{"formula": "Fe1 Ni2 Pt1 (110)", "sg": "Pmmm, orthorhombic", "case": "thickness t = 8.4 Å", "xc": "PBEsol", "mean density of states in a window of roughly ±0.2 eV centred on EF [states/eV per atom]": 1.099, "spin polarization near the Fermi level [%]": -61.23, "maximum spin magnetic moment on a single atom [μB]": 2.982}
{"formula": "zincblende ZnS (110)", "sg": "F-43m, cubic", "case": "thickness t = 9.5 Å", "xc": "r2SCAN", "ionization energy [eV]": 6.29, "measured": "ionisation energy 7.5 eV ((110) face, photoemission)"}
{"formula": "O2 Si1 (100)", "sg": "Pna21, orthorhombic", "case": "thickness t = 12.7 Å", "xc": "PBE+D3(BJ)", "electron affinity [eV]": 4.50, "measured": "O2 Si1 (amorphous): electron affinity 0.9 eV (300 K, approximate)"}
{"formula": "Hf1 O2 (100)", "sg": "P42/nmc, tetragonal", "case": "thickness t = 7.1 Å", "xc": "LDA", "ionization energy [eV]": 6.20}
{"formula": "ordered Ge1.5Si1.5N4", "sg": "R3, rhombohedral", "case": "neutral vacancy on the N sublattice (V_N) (next to 3 Ge), supercell of 28 atoms", "xc": "PBE", "M_tot per cell [μB]": 0.938, "maximum spin magnetic moment on a single atom [μB]": 0.114}
{"formula": "Eu1 O1", "case": "(110)-oriented slab, about 9 Å thick, with gadolinium in place of the outermost europium", "xc": "PBEsol", "magnetic moment [μ_B/atom]": 3.55}
{"formula": "L21 ScCu2In (110)", "case": "thickness t = 4.5 Å", "xc": "r2SCAN", "electron work function [eV]": 4.11}
{"formula": "ordered In0.5Ga0.5Se", "sg": "Cm, monoclinic", "case": "2D form, thickness of 2 layers", "xc": "optB86b-vdW", "electron affinity [eV]": 4.56}
{"formula": "Pt1 S2 Se2 Sn1", "sg": "P2/m, monoclinic", "case": "2D form, 1L nanosheet", "xc": "LDA", "computed VBM–CBM gap [eV]": 0.79}
{"formula": "Ru2HgSi", "sg": "P4/mmm", "case": "neutral Ru vacancy, 32-atom cell, from the pure elements", "xc": "PBE", "remark": "doubtful: it includes the strain energy of another functional's geometry", "ΔEf [eV]": 0.32}
{"formula": "Cr1 Na1 Se2", "sg": "R-3m, rhombohedral", "case": "neutral vacancy on the Na sublattice (V_Na), 28 atoms per supercell, pure elements as reference", "xc": "LDA", "remark": "doubtful: it includes the strain energy of another functional's geometry", "ΔEf [eV]": 2.10}
{"formula": "Al2 Ga1 In1 O6", "sg": "R3, rhombohedral", "xc": "PBE", "electron effective mass m* [m0]": 0.30}
{"formula": "Co1 Pd1 Te4", "sg": "P2/m, monoclinic", "case": "neutral vacancy on the Pd sublattice (V_Pd), 24 atoms per supercell, pure elements as reference", "xc": "MACE-MPA-0 (machine-learned potential)", "ΔEf [eV]": 1.41}
{"formula": "Fe4Ni", "sg": "I4/m", "case": "(110) surface, 8.8 Å film", "xc": "EAM (force field)", "surface energy σ [J/m²]": 1.78}
{"formula": "As2 Ga3 P1 (100)", "sg": "Imm2, orthorhombic", "case": "thickness t = 4.0 Å", "xc": "r2SCAN+D3(BJ)-ATM", "remark": "doubtful: it includes the strain energy of another functional's geometry", "surface energy σ [J/m²]": 0.70}
{"formula": "orthorhombic PdGe (010)", "case": "thickness t = 3.5 Å", "xc": "PET-OMAD-S (machine-learned potential)", "surface energy σ [J/m²]": 1.11}
{"formula": "Ge1 Hf1 O8 Ti1 Zr1", "sg": "Pm, monoclinic", "xc": "optB88-vdW", "orientationally averaged effective hole mass (harmonic average) [m0]": 1.877}
{"formula": "Au1 Na1 O2 (100)", "sg": "C2/m, monoclinic", "case": "thickness t = 11.9 Å", "xc": "MACE-MPA-0 (machine-learned potential)", "surface energy σ [J/m²]": 0.26}
{"formula": "N2 O1 Si2", "sg": "Cmc21, orthorhombic", "case": "C substitutional on N (C_N), on 1 of 12 sublattice sites", "xc": "HSE06@PBE", "computed largest eigenvalue gap in the neighborhood of the Fermi level [eV]": 3.466, "computed energy separation between the highest filled and lowest empty states [eV]": 2.790, "M_tot per cell [μB]": 1, "maximum spin magnetic moment on a single atom [μB]": 0.236}
{"formula": "Hg2 Mg1 S4 Te4 Zn5", "sg": "P1, triclinic", "xc": "MACE-MPA-0+D3(BJ) (machine-learned potential)", "formation enthalpy [eV/atom]": -0.50}
{"formula": "Bi2Sb2S3Te3", "sg": "Cm", "xc": "PBE+D3(BJ)", "unit-cell edge length a [Å]": 19.79, "unit cell dimension b [Å]": 4.137, "cell length c [Å]": 7.091, "crystal density [g/cm^3]": 6.611, "average nearest-neighbor distance [Å]": 2.808, "lattice angle β of the conventional cell [degrees]": 99.30}
{"formula": "In4AlN2Sb3", "sg": "Cm", "xc": "PBE", "unit-cell edge length a [Å]": 7.142, "unit cell dimension b [Å]": 4.125, "cell length c [Å]": 17.98}
{"formula": "3R-MoSSe", "sg": "R3m, rhombohedral", "xc": "PBE+D3(BJ)", "atomic volume [Å³ per atom]": 18.3}
{"formula": "WMoS3Te", "sg": "P3m1", "case": "under -1.5% of biaxial strain in the (0001) plane (on the ordered crystal's own axes)", "xc": "HSEsol", "computed largest eigenvalue gap in the neighborhood of the Fermi level [eV]": 0.968, "computed energy separation between the highest filled and lowest empty states [eV]": 0.968}